Calculated properties

Q: What does MACE-MPA-0 (machine-learned potential) give for ordered HfSn0.5Si0.5O4 (space group P-1)?
A: The modulus of rigidity (Hill average) is 93.22 GPa, the modulus of elasticity (Hill average) is 246.4 GPa, the highest zone-center phonon frequency of the computed cell is 770.2 cm-1, the VRH Poisson's ratio is 0.322, the longitudinal acoustic velocity (polycrystalline average) is 6.512 km/s and the aggregate shear-wave velocity V_S is 3.339 km/s.

Q: What does DFT (PBEsol) give for TaV3Zr4C4N4 (space group P3m1)?
A: The density is 7.655 g cm⁻³, the mean NN distance is 2.172 Å, the lattice constant a is 5.984 Å, the length of lattice vector c is 5.615 Å, the mean Ta–neighbor distance (6 nearest neighbors) is 2.180 Å and the mean V–neighbor distance (6 nearest neighbors) is 2.139 Å.

Q: What does DFT (PBE) give for a neutral Ge vacancy (site 2 of 2) in Ge3N4 (space group P31c) (28-atom cell, N-rich)?
A: The formation enthalpy is 8.9 eV.

Q: What does DFT-LDA give for Ti on the Nb site (Ti_Nb) (next to 12 Co and 4 Nb) in ordered Ta0.25Nb0.75Co2 (space group P-4m2) (1 in 6)?
A: The lattice constant a is 4.652 Å, the length of lattice vector c is 6.578 Å, the average bond length at the dopant site (16 nearest neighbors) is 2.747 Å and the volumetric strain based on volume per atom is -0.536 %.

Task: estimate the SevenNet-l3i5 (machine-learned potential) result for a neutral vacant O site (Va_O) (site 1 of 2) in ordered Ge0.5Si0.5O2 (space group C2221) (24-atom cell, from the pure elements).
Answer: formation enthalpy 4.0 eV

Q: What does optB86b-vdW give for the ordered Cd0.5Zn0.5S0.5Se0.5 (11-20) surface (space group R3m) (12.0 Å film) (remark: doubtful: it includes the strain energy of another functional's geometry)?
A: The surface formation energy is 0.4 J m-2.

Task: estimate the DFT-LDA result for Ni2AsI (space group P-6m2).
Answer: Debye temperature (elastic) 220.6 K

Q: What does DFT (PBEsol) give for Cs4Ag3AuO4 (space group Fmm2)?
A: The electron effective mass m* is 0.37 mₑ.

Task: estimate the DFT (PBEsol) result for the (11-20) surface of Y2ScAlO6 (space group R-3) (10.9 Å film).
Answer: ionization potential (IP) 6.0 eV

Task: estimate the DFT (PBEsol) result for the VGeSn (010) surface (space group Fdd2) (6.7 Å film) (remark: doubtful).
Answer: calculated band gap E_g 0.0 eV

Q: What does DFT (PBEsol) give for the (110) surface of fluorite-type LaH2 (space group Fm-3m) (7.9 Å film)?
A: The electronic DOS in a window of about ±0.2 eV centered on the Fermi energy is 0.317 states/eV per atom.

Q: What does SevenNet-0+D3(BJ) (machine-learned potential) give for BiSb3S3Te3 (space group Cm)?
A: The V/N is 28 Å3/atom.

Q: What does DFT-LDA give for the Sc2BC2 (110) surface (space group I4/mmm) (9.4 Å film)?
A: The work function is 3.6 eV.

Task: estimate the revPBE result for the orthorhombic Mo2C (010) surface (6.1 Å film).
Answer: work function 3.7 eV
Experimentally, Mo2C (phase not stated) has a work function of 4.74 eV.

Task: estimate the rSCAN result for the zinc-blende GaP (110) surface (space group F-43m) (3.9 Å film).
Answer: ionization potential (IP) 5.9 eV
When it is measured, the ionisation energy is 6.01 eV ((110) face).

Q: What does GFN1-xTB (tight binding) give for Si6SnGe5 (space group P31m)?
A: The longitudinal acoustic velocity (polycrystalline average) is 5.740 km/s, the aggregate shear-wave velocity V_S is 3.085 km/s and the Debye temperature (elastic) is 357.4 K.

Q: What does DFT (PBEsol) give for the ReRu3 (0001) surface (space group P63/mmc) (8.6 Å film)?
A: The mean NN distance is 2.549 Å, the film thickness measured between the outermost atomic centers is 6.307 Å and the shortest interatomic distance is 2.539 Å.

Q: What does HSE06@PBE give for a two-dimensional crystal of GaTeCl?
A: The ionization potential (IP) is 7.1 eV.

Task: estimate the DFT (PBEsol) result for a neutral Mg vacancy (site 2 of 3) in MgZnO2 (space group C2) (36-atom cell).
Answer: mean outward relaxation of the nearest neighbours around the defect 0.233 Å and max. displacement of host atoms 0.315 Å

Q: What does DFT (PBEsol) give for Zr4C3N (space group Pm-3m)?
A: The enthalpy of mixing ΔH_mix from the Fm-3m end members ZrN and ZrC is -37.18 meV atom⁻¹.

Q: What does DFT (PBE) give for a neutral N interstitial defect (N_i) in D022 VAl3 (36-atom cell, V-rich)?
A: The formation enthalpy is 0.4 eV.

Task: estimate the PET-MAD-S 1.6 (machine-learned potential) result for Al on the Si site (Al_Si) in TiPtSi (space group Pnma) (1 in 8).
Answer: ΔE_sub 0.3 eV

Task: estimate the PET-OMat-S (machine-learned potential) result for pyrite-type ZnSe2.
Answer: V/N 22 Å3/atom

Q: What does PBE+D3 give for the w-InN (10-10) surface (12.3 Å film)?
A: The surface formation energy is 1.4 J m-2.